{"formula": "CaFeOS", "sg": "Cmc21", "case": "-1.5% biaxial strain in the (001) plane", "xc": "vdW-DF-cx", "calculated bandgap [eV]": 0.0, "observed": "unstrained CaFeOS (polar hexagonal layered, CaZnOS type, P63mc): band gap 1.43 eV (powder, diffuse reflectance UV-visible spectroscopy)"}
{"formula": "rhombohedral TiZrMn2O6", "sg": "R3", "xc": "PBE+U", "calculated bandgap [eV]": 2.8}
{"formula": "monoclinic AlInO3", "sg": "C2/m", "xc": "HSE06@PBE", "calculated bandgap [eV]": 3.6}
{"formula": "tetragonal HZO", "sg": "P-4m2", "case": "uniaxial strain ε = +1.6% along [110]", "xc": "HSE06@PBE", "calculated bandgap [eV]": 6.1}
{"formula": "monoclinic ZrPb2GeN4", "sg": "Cm", "case": "at a pressure of 5 GPa", "xc": "DFT (PBE)", "calculated bandgap [eV]": 1.7}
{"formula": "tetragonal SnTi2Pb3O9", "sg": "P4mm", "case": "under biaxial strain of -2.4% in the (001) plane, other dimensions fixed", "xc": "HSE06 hybrid DFT", "calculated bandgap [eV]": 2.8}
{"formula": "rhombohedral GaIn2BiSe6", "sg": "R3", "case": "[11-20], [0001] shear strain component = +1.8%", "xc": "PBE0@PBE", "remark": "doubtful: the k-points may have missed a band edge, or a crossing of bands", "calculated bandgap [eV]": 1.7}
{"formula": "monoclinic Sn3Si2", "sg": "Cm", "case": "biaxially strained by -3% in the (001) plane", "xc": "B3LYP", "calculated bandgap [eV]": 0.7}